Task: estimate the rVV10 result for L21 Co2VGa.
Answer: net magnetization 0.50 μB/atom
In experiments on it, the saturation moment per atom is 0.4825 μB (L2_1 cubic full Heusler, 0 K, vibrating sample magnetometry).

Q: What does r²SCAN0 give for HfRh (space group Pm-3m)?
A: The net magnetization is 0.41 μB/atom.

Q: What does DFT-PBEsol give for KFeO2 (potassium ferrite) (space group #61) (remark: in its own antiferromagnetic order)?
A: The net magnetization is 0.00 μB/atom.

Q: What does DFT (LDA) give for perovskite gadolinium manganite?
A: The net magnetization is 0.73 μB/atom.

Task: estimate the RPBE result for LiCrGe2O6 pyroxene.
Answer: net magnetization 0.30 μB/atom

Task: estimate the vdW-DF3-opt2 result for ilmenite-type manganese titanate (remark: in its own antiferromagnetic order).
Answer: net magnetization 0.00 μB/atom

Q: What does BLYP give for BaFeF4 (space group Cmc21) (remark: in its own antiferromagnetic order)?
A: The net magnetization is 0.00 μB/atom.

Task: estimate the optB86b-vdW result for VCo3 (space group #194).
Answer: net magnetization 0.00 μB/atom

Q: What does DFT-HSE06 give for A15 triniobium aluminide (space group #223)?
A: The net magnetization is 0.25 μB/atom.

Task: estimate the vdW-DF3-opt2 result for D022 vanadium trialuminide (space group #139).
Answer: net magnetization 0.00 μB/atom

Task: estimate the BEEF-vdW result for EuVO4 (europium orthovanadate) (space group #141).
Answer: net magnetization 1.00 μB/atom

Q: What does optB88-vdW give for hcp cobalt?
A: The net magnetization is 1.58 μB/atom.
As measured, Co (P63/mmc) has a saturation moment per atom of 1.71 μB (298 K).

Q: What does r²SCAN+rVV10 give for 2-manganese tetraphosphide?
A: The net magnetization is 0.00 μB/atom.

Q: What does DFT-r2SCAN give for half-Heusler MnPtSn (space group #216)?
A: The net magnetization is 1.33 μB/atom.
Experiment gives MnPtSn (F-43m) a saturation moment per atom of 1.17 μB (C1b).

Q: What does HSE06+D3 give for yttrium iron garnet (YIG)?
A: The net magnetization is 0.25 μB/atom.
In the lab, it shows a saturation moment per atom of 0.25 μB (garnet, approximate value).

Q: What does r²SCAN0 give for C15 TmPt2 (remark: 4f moments left out)?
A: The net magnetization is 0.09 μB/atom.

Task: estimate the B3LYP result for Ti3GeC2 MAX phase.
Answer: net magnetization 0.00 μB/atom

Q: What does LAK give for Sm2Mn3Sb4S12 (space group #12) (remark: in its own antiferromagnetic order; 4f moments left out)?
A: The net magnetization is 0.00 μB/atom.

Q: What does DFT (LDA) give for skutterudite CeOs4P12?
A: The net magnetization is 0.00 μB/atom.

Task: estimate the r²SCAN+D4 result for Sr2CuO2Cl2 (strontium copper oxychloride) (space group #139) (remark: in its own antiferromagnetic order).
Answer: net magnetization 0.00 μB/atom

Q: What does PBE0 give for lanthanum ferrite perovskite (space group #62) (remark: in its own antiferromagnetic order)?
A: The net magnetization is 0.00 μB/atom.
When it is measured, the saturation moment per atom is 0.0088 μB (orthorhombic perovskite, single crystal, in a saturating field, weak ferromagnetic moment of canted antiferromagnet, bulk).

Q: What does vdW-DF3-opt2 give for V5Ge3 (space group I4/mcm)?
A: The net magnetization is 0.00 μB/atom.

Task: estimate the HSE06+D3 result for LuCo3 (space group #166).
Answer: net magnetization 1.11 μB/atom

Q: What does DFT-PBE give for CeCoIn5 (space group #123)?
A: The net magnetization is 0.13 μB/atom.

Q: What does DFT-PBEsol give for NaCrSi2O6 (space group C2/c) (remark: in its own antiferromagnetic order)?
A: The net magnetization is 0.00 μB/atom.

Q: What does B3LYP give for pyrochlore ytterbium titanate?
A: The net magnetization is 0.18 μB/atom.

Task: estimate the PBE0 result for HoMnO3 (space group P63cm) (remark: 4f moments left out).
Answer: net magnetization 0.27 μB/atom

Task: estimate the r²SCAN+rVV10 result for CeRu2Si2 (space group #139).
Answer: net magnetization 0.19 μB/atom

Q: What does B3LYP give for MnIrSn (space group F-43m) (remark: in its own antiferromagnetic order)?
A: The net magnetization is 0.00 μB/atom.

Task: estimate the HSEsol result for roaldite (tetrairon nitride).
Answer: net magnetization 2.27 μB/atom
As measured, it has a saturation moment per atom of 1.78 μB (0 K, absolute saturation).

Q: What does AM05 give for La5Si3 (space group I4/mcm)?
A: The net magnetization is 0.00 μB/atom.

Task: estimate the r²SCAN+D4 result for ferberite (FeWO4) (space group P2/c) (remark: in its own antiferromagnetic order).
Answer: net magnetization 0.00 μB/atom